{"formula": "cubic STO", "sg": "Pm3̄m, no. 221", "measured": "shear modulus = 117 GPa (perovskite, isotropic aggregate value), Young's modulus = 285 GPa", "xc": "DFT (r2SCAN)", "shear modulus μ [GPa]": 122, "E-modulus [GPa]": 302}
{"formula": "half-Heusler ScPtSb", "xc": "DFT (r2SCAN)", "shear modulus μ [GPa]": 60.3, "E-modulus [GPa]": 156}
{"formula": "triclinic Cs₃W₅S₁₀F₃", "sg": "P1̄, no. 2", "xc": "r2SCAN+rVV10", "shear modulus μ [GPa]": 19, "E-modulus [GPa]": 49}
{"formula": "orthorhombic hafnium nitride iodide", "sg": "Pmmn, no. 59", "xc": "r2SCAN+rVV10", "shear modulus μ [GPa]": 31, "E-modulus [GPa]": 75}
{"formula": "tetragonal HoV₂Ru₄Ge₂", "sg": "P4/mmm, no. 123", "xc": "DFT (PBE)", "shear modulus μ [GPa]": 77, "E-modulus [GPa]": 201}
{"formula": "NaNbF6", "sg": "Fm-3m", "xc": "DFT (r2SCAN)", "shear modulus μ [GPa]": 11, "E-modulus [GPa]": 29}
{"formula": "LiOCN", "sg": "Cm", "xc": "r2SCAN+rVV10", "shear modulus μ [GPa]": 18.5, "E-modulus [GPa]": 48.3}
{"formula": "tetragonal LaPd₂Sn₂", "sg": "P4/nmm, no. 129", "xc": "DFT (r2SCAN)", "shear modulus μ [GPa]": 19, "E-modulus [GPa]": 55}
{"formula": "NaIrP", "sg": "P4/nmm", "xc": "DFT (r2SCAN)", "shear modulus μ [GPa]": 45, "E-modulus [GPa]": 112}
{"formula": "ScGa", "sg": "Cmcm", "xc": "DFT (r2SCAN)", "shear modulus μ [GPa]": 52, "E-modulus [GPa]": 129}
{"formula": "rhombohedral Li₂ZrTeO₆", "sg": "R3, no. 146", "xc": "DFT (r2SCAN)", "shear modulus μ [GPa]": 97, "E-modulus [GPa]": 235}
{"formula": "hexagonal ScWOs₂B₂", "sg": "P6̄2m, no. 189", "xc": "DFT (r2SCAN)", "shear modulus μ [GPa]": 196.3, "E-modulus [GPa]": 484}